Computed values

GGA-PBEsol run on potassium iron sulfide KFe2S3 (space group Cmcm) (remark: doubtful) finished: cell volume per atom = 19.3 A^3/atom [measured: volume 22.56 Å³/atom (diffraction)]
rev-vdW-DF2 run on ReNCl4 (space group I4), neutral N vacancy, simulation box of 24 atoms finished: mean outward displacement of first-shell atoms from the defect site = 0.503 Å, largest displacement magnitude among host-lattice atoms = 0.503 Å